First-principles data

Compound & Space group & Case & Functional & Remark & Result & experiment \\
\hline
SrLaGaO4 & I4mm & - & DFT-HSE06 & - & average electron effective mass 0.58 m₀ & - \\
monoclinic Mg$_2$N$_2$S & C2/m & - & DFT-r2SCAN & - & mass density 2.692 g/cm^3; average distance from each atom to its closest neighbor 1.893 Å; lattice parameter a 6.809 Å; b 3.453 Å; unit-cell parameter c 5.956 Å; interaxial angle β in the conventional cell 106.8 deg & - \\
monoclinic HgV & P2$_1$/m & - & DFT-r2SCAN & - & volume 18 Å3/atom & - \\
orthorhombic Al$_6$Fe$_5$ & Immm & -1% biaxial strain in the (010) plane & DFT-PBEsol & - & net magnetization 0.4 Bohr magnetons per atom & - \\
AgCuZnSiSe4 & I-4 & - & DFT-PBEsol & doubtful: the gap is so narrow that the bands may be inverted & harmonic mean of the directional hole effective masses 0.139 m₀ & - \\
Y2Si2O7 & Fd-3m & -1% uniaxial strain along [110] & DFT-r2SCAN & doubtful & harmonic mean of the directional hole effective masses 1.494 m₀ & - \\
orthorhombic CoMgPI & Pmm2 & - & DFT (LDA) & doubtful: it includes the strain energy of another functional's geometry & E$_{form}$ -0.2 eV/atom & - \\
hexagonal Al$_3$MnNi$_2$Y$_3$ & P$\bar{6}$2m & - & SevenNet-0 (machine-learned potential) & - & second-order elastic constant C$_{44}$ 36.03 GPa; Poisson's ratio (Voigt–Reuss–Hill average) 0.370; longitudinal wave velocity of the polycrystalline aggregate 4.516 km/s; transverse sound velocity v$_t$ of the polycrystalline aggregate 2.051 km/s; Debye temperature derived from elastic moduli 260.9 K & - \\
orthorhombic PdPtCoCu & Pmmm & - & DFT-PBEsol & doubtful & average Fermi velocity 2.319 10⁵ m/s & - \\
orthorhombic GaLi$_5$Mn$_2$ & Pbam & - & DFT-PBEsol & without LO-TO splitting & highest-frequency Γ mode without LO–TO splitting 419 cm⁻¹ & - \\
MnCu2 & Cmcm & - & MACE-MPA-0 (machine-learned potential) & - & E$_{form}$ 0.1 eV/atom & - \\
orthorhombic Rh$_4$SmLaSi$_4$ & Cmmm & -1% biaxial strain in the (010) plane & PBEsol+U & - & density of electronic states g(E) within roughly 0.2 eV on either side of the Fermi level 0.437 states/eV per atom; spin polarization near the Fermi level 3.13 % & - \\
monoclinic GaAl$_3$NPAs$_2$ & Cm & - & DFT-r2SCAN & - & photon energy at which the absorption coefficient reaches 10 μm⁻¹ 2.751 eV; R(589 nm) 28.47 %; index of refraction n for 589 nm light 3.284; optical constant k at λ = 589 nm 0.103; index of refraction n for 193 nm light 1.988; optical constant k at λ = 193 nm 2.486 & - \\
orthorhombic PbMgS$_2$ & Pmc2$_1$ & - & DD-RSH-CAM & - & computed electronic band gap 3.1 eV & - \\
TlCu2InCl6 & R-3 & -2.25% uniaxial strain along [11-20] & DFT-HSE06 & - & computed electronic band gap 2.9 eV & - \\
orthorhombic Hg$_3$AuSr$_4$ & Pmm2 & - & DFT-HSE06 & - & volume 33 Å3/atom & - \\
CsCl-type MgO & - & - & SCAN+rVV10 & - & volume 9 Å3/atom & MgO (Fm-3m): volume = 9.34 Å³/atom (diffraction) \\
ScZr8 & P6/mmm & - & DFT-PBEsol & - & min. optical phonon freq. at Γ (imag. as negative) 87.62 cm⁻¹ & - \\
trigonal MoW$_5$N$_6$ & P3m1 & -1% biaxial strain in the (0001) plane & DFT-r2SCAN & - & strain perpendicular to the (0001) plane 0.691 % & - \\
Ag2CdGeSeTe3 & Ama2 & - & DFT-r2SCAN & - & computed electronic band gap 0.0 eV & - \\
TiIr & P4/mmm & -1.6% uniaxial strain along [001] & DFT-PBEsol & - & density of electronic states g(E) within roughly 0.2 eV on either side of the Fermi level 0.974 states/eV per atom; average Fermi velocity 4.251 10⁵ m/s; applied uniaxial stress (σ > 0 for tension) -3.500 GPa & - \\
YFeI & P-3m1 & on the lattice of YGaI & r²SCAN+D3(BJ) & - & density of electronic states g(E) within roughly 0.2 eV on either side of the Fermi level 0.611 states/eV per atom; spin polarization near the Fermi level -39.59 %; largest local magnetic moment (spin contribution) 2.596 Bohr magnetons & - \\
tetragonal YSb$_2$ & P4/nmm & - & PET-OMat-S (machine-learned potential) & - & E$_{form}$ -0.7 eV/atom & - \\
PtCu3Al6 & P3m1 & +2.4% biaxial strain in the (0001) plane & PET-OMat-S (machine-learned potential) & - & total energy per atom referenced to zero strain 12.19 meV per atom; ⟨σ$_∥$⟩ (tension positive) 5.145 GPa & - \\